Computed values

[r2SCAN] galena (lead(II) sulfide) (Fm-3m): lattice parameter along the a axis = 5.975 Å, calculated density = 7.450 g/cc, nearest-neighbor distance averaged over all atoms = 2.987 Å, Pb–neighbour distance averaged over the 6 closest atoms = 2.987 Å [lab value: a = 5.91 Å (rock-salt, 298 K), density 7.5 g/cm³ (300 K)]
[PBEsol] Ca2N2Zn (I4/mmm): lattice parameter along the a axis = 3.550 Å, c lattice constant = 12.46 Å, calculated density = 3.670 g/cc, nearest-neighbor distance averaged over all atoms = 2.044 Å, min. Zn–1NN distance = 1.824 Å, maximum first-shell bond length around zinc = 1.824 Å [lab value: a = 3.583, c = 12.658 Å (powder X-ray diffraction)]